Calculations on SrZn2O3 (Cmc21) with DD-r2SCANH with spin-orbit coupling yield an excess of the least direct gap over the band gap by DD-r2SCANH of 0.00 eV. Calculations on Sr2AuBi (I4/mmm) with r2SCAN+rVV10 yield a volume of 31.2 Å³ per atom. With a thermal average over PBEsol's bands (fitted to HSE06's, with spin-orbit coupling), we obtain for gold monochloride (Cmme) (carriers: holes) a holes' conductivity mass on HSE06's bands of 0.703 mₑ. With rev-vdW-DF2, we obtain for Ti2SiAsTe2 (P-4m2) a computed band gap of 0.00 eV. With r²SCAN, we obtain for Y5AlSn2 (Cmcm) a density of 5.18 g/cm³, an energy above competing phases of 0 meV/atom, a cohesive energy of 4.54 eV/atom and a states at Fermi level of 0.52 per eV per atom. Calculations on ThIrSi (P4/nmm) with r²SCAN yield a largest atomic moment of 0.30 μB, a magnetisation of 0.18 T, a size of the spin polarisation at Fermi level of 5 % and a lead of parallel spins over the best other order of 14 meV per magnetic atom. With r²SCAN, we obtain for orthorhombic perovskite TmScO3 a density of 7.31 g/cm³ and an energy above competing phases of 37 meV/atom. With HSE06+D3, we obtain for double perovskite Cs2AgAsCl6 (Fm-3m) a formation energy of -1.42 eV per atom. Calculations on NaZnP (P63/mmc) (temperature: 300) with Boltzmann equation in PET-OMAD (on a structure that the potential relaxed and DFT didn't) yield a mean lattice thermal conductivity at 300 K by the Boltzmann equation in a learned potential of 3.00 W/(m K), a lattice thermal conductivity in its best direction at 300 K by the Boltzmann equation in a learned potential of 3.80 W/(m K), a lattice thermal conductivity in its worst direction at 300 K by the Boltzmann equation in a learned potential of 1.20 W/(m K), a ratio of the best direction's lattice thermal conductivity to the worst's at 300 K by the Boltzmann equation in a learned potential of 3.24, a mean lattice thermal conductivity with one isotope of each element at 300 K by the Boltzmann equation in a learned potential of 3.00 W/(m K) and a mean width of the phonons, as a share of their frequency, at 300 K by the Boltzmann equation in a learned potential of 3.1 %. Calculations on magnesium bromide (R-3m) with r2SCAN+rVV10 yield a formation energy of -1.71 eV per atom. In experiments on MgBr2 (P-3m1), the formation enthalpy is -524.2 kJ/mol, or -1.811 eV/atom (powder, 298 K, solution calorimetry). With r2SCAN+rVV10, we obtain for KHCl2 (R-3m) a volume of 29.8 Å³ per atom. With PBEsol, fully quasi-harmonic, we obtain for H-phase Ti2CS a mean linear thermal expansion at 300 K in the full quasi-harmonic approximation by PBEsol of 7.1 10⁻⁶/K. Experimentally, it has a linear thermal expansion coefficient of 9.3 10⁻⁶/K (211 MAX phase, polycrystal, dilatometry). With r²SCAN, we obtain for NiCuH2 (R-3m) a highest vibration at Γ, without the longitudinal shift of 982 cm⁻¹, a lowest optical vibration of 100 cm⁻¹ and a frequency of H in step with its own copies of 741 cm⁻¹. With the learned potential PET-OMATPES, at its own relaxed structure and not DFT's, we obtain for Th3CoBe3Si2 (P-62m) a volume in a learned potential, at its own relaxed structure of 18.93 Å³ per atom, a formation energy in a learned potential, at its own relaxed structures of -0.280 eV per atom and an energy above rivals in a learned potential, at its own relaxed structures of 245 meV per atom. Calculations on Li3Cu (Fm-3m) with r²SCAN yield a formation energy of 0.06 eV per atom. With r²SCAN, we obtain for LiSrSb (P-62m) a mean electron effective mass of 0.32 electron masses. Calculations on indium monotelluride (P63/mmc) with r2SCAN+rVV10 yield a volume of 35.9 Å³ per atom. As measured, InTe (Fm-3m) has a volume of 29.22 Å³/atom (diffraction). With r2SCAN+rVV10, for one domain at 0 K, we obtain for CsPb2ClF4 (P4mm) a size of the longitudinal piezoelectric coefficient d along c of 5.9 pC/N. Calculations on Ti4N3H (Pm-3m) with r²SCAN yield a density of 5.19 g/cm³, a cohesive energy of 5.98 eV/atom and a states at Fermi level of 0.553 per eV per atom. With r²SCAN, we obtain for Mn2TlAsSe (I4mm) a volume of 24.4 Å³ per atom. With r2SCAN+rVV10, we obtain for NaIrS2 (P-3m1) a computed least direct gap of 1.54 eV. With r²SCAN, we obtain for MgSnSb2 (P-4m2) a volume of 34.7 Å³ per atom. Calculations on TlZnMoO4(OH) (C2/m) with DD-r2SCANH with spin-orbit coupling yield an excess of the least direct gap over the band gap by DD-r2SCANH of 0.33 eV. Calculations on Pd2CuZn (P4/mmm) with r²SCAN yield a formation energy of -0.41 eV per atom.